Calculated properties

TaSi5C6 (P31m) by PET-OMat-S (machine-learned potential) -> ΔEf -0.08 eV atom⁻¹
Cs3ZnCl5 (I4/mcm, No. 140), under uniaxial strain of +0.5% in the [100] direction by HSE06@PBE -> computed bandgap energy 5.85 eV
In2NAs (R3m), -1% uniaxial strain along [0001] by MACE-MPA-0 (machine-learned potential) -> strain energy 0.692 meV atom⁻¹, uniaxial stress (+ tensile, − compressive) -0.982 GPa
K2TaNbO6 (P4/mmm) by PBEsol -> E − E(Pm) 1.60 meV atom⁻¹
Pb3Se2Te (C2/m, No. 12), chemically ordered, C2/m by MACE-MPA-0 (machine-learned potential) -> cell volume per atom 32.0 Å3/atom
Pb3VPO8 (R3m) by HSE06 -> computed lowest direct band-gap energy E_dir 4.473 eV
InGa3Al2As6 (P3m1, No. 156) by LDA -> computed bandgap energy 0.18 eV
L10 NiPt by LDA (VWN) -> total magnetic moment per atom 0.51 Bohr magnetons per atom; vs experiment: NiPt (disordered, Fm-3m): saturation moment per atom = 0.25 μB (disordered, vibrating sample magnetometer)
LiV4Fe3O12 (R-3, No. 148) by r2SCAN -> total magnetic moment per atom 0.76 Bohr magnetons per atom
Ge2TiSbTe5 (P3m1, No. 156) by rev-vdW-DF2 -> largest local magnetic moment (spin contribution) 0.823 μ_B
Cs3CoF6 (Fm-3m, No. 225) by PBE (remark: not the ground state) -> ρ 4.314 g/cc, mean nearest-neighbor separation 2.335 Å, cell parameter a 9.583 Å, mean bond length between the Co site and its 6 nearest neighbours 1.954 Å
GaAlN2 (P3m1, No. 156), +1.6% (0001) biaxial strain by PBEsol -> strain energy 7.292 meV atom⁻¹, avg. in-plane stress (+ = tension) 6.663 GPa
TiSnO4 (Pnc2, No. 30) by PBE -> cell volume per atom 11.5 Å3/atom
K2Se (potassium selenide) (Fm-3m, No. 225), in the unit cell of K2S by PBE0@PBE -> computed lowest direct band-gap energy E_dir 4.514 eV
NiGaZn2 (P4/mmm, No. 123), +1% (001) biaxial strain by PET-OMAD-S (machine-learned potential) -> cell volume per atom 13.7 Å3/atom
NbGe2Sb (R3m, No. 160) by MACE-MPA-0 (machine-learned potential) (remark: without LO-TO splitting) -> highest optical phonon frequency at Γ 201 cm⁻¹
CsCl-type cobalt monosilicide (Pm-3m, No. 221) by RPBE -> total magnetic moment per atom 0.30 Bohr magnetons per atom
Li7Fe4VO12 (C2, No. 5) by PBE+U -> cell volume per atom 9.0 Å3/atom
LaScAl2O6 (P-3m1, No. 164) by PBEsol -> hole eff. mass (directional harmonic avg.) 1.661 m0
Bi2FeAlO6 (C2/m, No. 12), under 8 GPa by PBEsol (remark: doubtful) -> largest local magnetic moment (spin contribution) 2.105 μ_B
KLaNb2O6 (P4/mmm), +3.6% shear strain between [001] and [100] by r2SCAN+SOC -> DOS near EF (about ±0.2 eV) 0.288 states/eV per atom
rock-salt SrS (Fm-3m) by HSE06@PBE -> computed bandgap energy 3.48 eV; vs experiment: band gap = 4.1 eV
Hf4ZrN5 (R-3m, No. 166) by PBEsol -> ΔEf -1.96 eV atom⁻¹
Co3SSe2 (P4/nmm), on the lattice of Fe3SSe2 by LDA (remark: doubtful) -> DOS near EF (about ±0.4 eV) 1.026 states/eV per atom, near-EF spin polarization 7.44 %
PtPbSi (F-43m, No. 216) by r2SCAN -> ΔEf -0.03 eV atom⁻¹
HfZrN2 (C2/m, No. 12), uniaxial strain ∥ [001]: +3%, transverse dimensions constant by PET-MAD-S 1.6 (machine-learned potential) -> strain energy 15.00 meV atom⁻¹, uniaxial stress (+ tensile, − compressive) 13.03 GPa
Mg4MnRh (P6222, No. 180) by PBE -> total magnetic moment per atom 0.66 Bohr magnetons per atom
FeLiOS (P4/nmm) by PBEsol (remark: not the ground state) -> ΔEf -0.71 eV atom⁻¹
Ga2SeS (P-6m2, No. 187) by HSE06 -> computed lowest direct band-gap energy E_dir 1.930 eV
In2B2N3Sb (Cm, No. 8) by revPBE -> computed bandgap energy 0.00 eV
AlB7N6P2 (Cm, No. 8), under 1.5 GPa by PBE+D3(BJ) -> hole eff. mass (directional harmonic avg.) 0.420 m0
Sc2GaAlO6 (R3) by HSE06 -> computed bandgap energy 6.35 eV